Computed values

According to PBEsol, alpha-YbH2 has an a-axis lattice constant of 5.625 Å, a lattice constant b of 3.481 Å, a length of lattice vector c of 6.558 Å, a crystallographic density Dx of 9.057 g/cm³, a mean nearest-neighbour (NN) spacing of 2.233 Å and a minimum atomic pair distance r_min of 2.172 Å. When YbH2 (Pnma) is measured, a = 5.871, b = 3.561, c = 6.763 Å (diffraction, on the paper's own axes) and the density is 8.09 g/cm³ (orthorhombic). According to r2SCAN+rVV10, Mo4S2AsTe5 (P3m1) (far pair) (remark: doubtful: the moment doesn't fit the electron count, so bands are partly filled on this k-mesh) has a total spin moment ms of the cell of 1.062 μB and a largest atomic spin magnetic moment of 0.160 μB. At the PBE level, a 2D sheet of MoTiPdS6 (No. 8) (2 layers) shows a density of states N(E) averaged over approximately EF ± 0.2 eV of 0.225 states/eV per atom. At the HSE06@PBE level, a 2D sheet of Sn2HfS5Se (No. 8) (2 layers) (remark: doubtful) shows a conduction band minimum below the vacuum level of 5.40 eV. At the PBE+D3(BJ) level, HfTiTe10 (Amm2) shows an a-axis lattice constant of 13.58 Å, a lattice constant b of 3.894 Å, a length of lattice vector c of 14.12 Å, a crystallographic density Dx of 6.686 g/cm³, a mean nearest-neighbour (NN) spacing of 2.861 Å and an average interlayer distance d of 7.058 Å. According to SCAN, Al2NP (11-20) (No. 156) (7.0 Å film) has a computed minimum vertical band gap of 1.927 eV. According to LDA, beta-Si3N4 (0001) (No. 176) (7.3 Å film) has a conduction band minimum below the vacuum level of 4.33 eV. In experiments on Si3N4 (amorphous), the electron affinity is 2.1 eV. According to PBE, a neutral Li interstitial in Mg3CdS4 (Pm-3m) (32-atom cell) has a maximum change in position of a host atom of 0.301 Å.